Experiment gives Nd2Sn2O7 (Fd-3m) an ordered moment of 1.708 μB (pyrochlore, powder, for Nd, 0.06 K, quoted from earlier experiment). DFT (PBEsol) predicts that pyrochlore neodymium stannate has a highest spin moment of any atom of 2.875 μ_B.

Experimentally, undoped ZnO (P63mc) has a band gap of 3.2 eV (300 K). GW (G0W0@r2SCAN) predicts that Te substituting for Zn in wurtzite ZnO (P63mc) (1 in 18) (remark: doubtful) has a calculated largest spacing between adjacent energy levels near the Fermi level of 1.457 eV.